DFT results

cubic perovskite BaMoO₃ [Pm3̄m, #221] | r2SCAN | Poisson's ratio (Hill average) 0.279 | longitudinal speed of sound in a polycrystal 6.809 km/s | transverse speed of sound in a polycrystal 3.770 km/s | elastic Debye temperature 529.3 K
ordered Zn₀.₂₅Cd₀.₇₅Te [P4̄3m, #215] | r2SCAN | Poisson's ratio (Hill average) 0.328 | longitudinal speed of sound in a polycrystal 3.369 km/s | transverse speed of sound in a polycrystal 1.703 km/s | elastic Debye temperature 176.8 K
cuprite Cu₂O | PBEsol | Poisson's ratio (Hill average) 0.484 | longitudinal speed of sound in a polycrystal 4.701 km/s; vs expt.: Poisson's ratio 0.454 (single crystal, ultrasonic), longitudinal speed of sound 4.5 km/s (single crystal)
B2 CoAl | PBE | Poisson's ratio (Hill average) 0.246 | longitudinal speed of sound in a polycrystal 7.282 km/s | transverse speed of sound in a polycrystal 4.228 km/s | elastic Debye temperature 616.0 K; vs expt.: Debye temperature 630 K (calorimetric, adiabatic low-temperature calorimetry)